Simulation summary

Within GW (G0W0 from PBEsol), AlIn2P3 [I-4m2, #119] is found to have a calculated Eg^dir of 1.989 eV. Within DFT-PBEsol, AlB2-type tantalum diboride [P6/mmm, #191] is found to have a resistivity–mean free path product in the basal plane of 5.782 10⁻¹⁶ Ω m² and a ρλ along the c-axis of 5.597 10⁻¹⁶ Ω m². YNi2B2C (yttrium nickel borocarbide) [I4/mmm, #139] (under biaxial strain of -2% in the (001) plane) was studied in MACE-MPA-0 (machine-learned potential), where its energy difference ΔE with respect to the unstrained lattice equals 8.969 meV/atom and its average in-plane stress (tensile positive) equals -6.910 GPa. Within DFT-PBEsol, B2 OsTi is found to have a DOS within ~0.2 eV of EF of 0.214 states/eV per atom, a direction-averaged ωp of 4.644 eV and a ρ0λ averaged over transport directions of 18.22 10⁻¹⁶ Ω m². B3 aluminum phosphide (uniaxial ε_[111] = +2%, ε⊥ = 0) was studied in DFT-PBEsol, where its mean nearest-neighbour distance equals 2.383 angstrom, its min. Al–1NN distance equals 2.383 angstrom and its maximum distance from Al to its first-shell neighbors equals 2.401 angstrom. Within DFT-PBEsol, ZnSe (zinc selenide) is found to have a harmonic mean of the directional hole effective masses of 0.217 mₑ, an isotropic shear modulus μ (Hill approximation) of 28.82 GPa, a VRH Young's modulus of 75.39 GPa, an elastic stiffness constant C11 of 89.38 GPa and an elastic stiffness constant C12 of 53.51 GPa. In the lab, it shows a hole mass of 0.6 m_e (density-of-states), a shear modulus of 29.1 GPa, a Young's modulus of 75.4 GPa (polycrystal, ultrasonic pulse-echo overlap), a C11 of 85.9 GPa (298 K) and a C12 of 48.8 GPa (cubic ZnS structure). Within DFT-PBEsol, HfNiGe [F-43m] is found to have an enthalpy of formation of -0.81 eV per atom. Within DFT-PBEsol, Al2RhNi [P4/mmm, #123] is found to have a ρ_calc of 7.169 g/cm³, a mean nearest-neighbour distance of 2.514 angstrom, a lattice parameter a of 2.931 angstrom, a cell length c of 5.813 angstrom and a ⟨d⟩ from the Rh site to its 14 NNs of 2.720 angstrom. Ni2CaP2 [I4/mmm, #139] was studied in DFT-r2SCAN, where its ρλ along the c-axis equals 10.25 10⁻¹⁶ Ω m². AlGaSb2 [P-4m2, #115] was studied in DFT-r2SCAN, where its calculated bandgap equals 0.72 eV. Within DFT-PBEsol, Al2YSi2 [P-3m1, #164] is found to have a ρ_calc of 3.374 g/cm³, a mean nearest-neighbour distance of 2.579 angstrom, a lattice parameter a of 4.174 angstrom, a cell length c of 6.493 angstrom and a ⟨d⟩ from the Y site to its 6 NNs of 2.933 angstrom. Experimentally, Al2YSi2 (P-3m1) has a = 4.195, c = 6.581 Å (powder, X-ray diffraction). CdLu [Pm-3m, #221] (using the LuZn cell parameters) was studied in LDA+SOC, where its DOS within ~0.2 eV of EF equals 1.032 states/eV per atom and its mean Fermi speed equals 3.166 10⁵ m/s.